Computed values

At the r2SCAN meta-GGA level, Mg2Zn3Si (P63/mmc) shows a formation energy of -0.03 eV per atom.

According to r2SCAN meta-GGA, rhombohedral Na2O3Ti (R-3) has a density of 3.55 g/cm³ and a cohesive energy of 5.16 eV/atom. In the lab, Na2O3Ti (phase not stated) shows a density of 3.19 g/cm³.

According to r2SCAN meta-GGA, orthorhombic PbAl2O4 (lead aluminate) (Ama2) has a static dielectric constant of 15.6.

At the r2SCAN+rVV10 level, hexagonal AsCuLi2 (P6_3/mmc) shows a formation energy of -0.57 eV per atom.

According to r2SCAN meta-GGA, cubic CaRaSr2 (Fm-3m) has an energy above competing phases of 38 meV/atom and a states at Fermi level of 0.91 per eV per atom.

At the r2SCAN+rVV10 level, orthorhombic PtSnZn (Pnma) shows a volume of 17.5 Å³ per atom.

According to r2SCAN+rVV10, orthorhombic AuI (aurous iodide) (Cmme) has a volume of 32.1 Å³ per atom. As measured, AuI (P42/ncm) has a volume of 32.48 Å³/atom (diffraction).

According to HSE06+D3, cubic KH (potassium hydride) (Pm-3m) has a magnetic moment of 0.00 μB per atom.

At the r2SCAN meta-GGA level, rhombohedral Ca2GaNbO6 (R3) (spin-unpolarized) shows a density of 4.86 g/cm³ and a cohesive energy of 6.00 eV/atom.

At the r2SCAN meta-GGA level, tetragonal BeCuLiSe2 (P-4m2) shows a magnetic moment of 0.00 μB per atom.

According to r2SCAN+rVV10, monoclinic K2O3Zn2 (P2_1/c) has a volume of 14.6 Å³ per atom.

At the the Bethe-Salpeter equation (on r2SCAN's bands) level, orthorhombic C8N6Zn (Pmna) shows a binding energy of the lowest singlet exciton by the Bethe-Salpeter equation of 2.035 eV, a separation of the lowest singlet from the first that isn't dark of 1324 meV and a height of the lowest singlet exciton above the lowest triplet of 210.9 meV.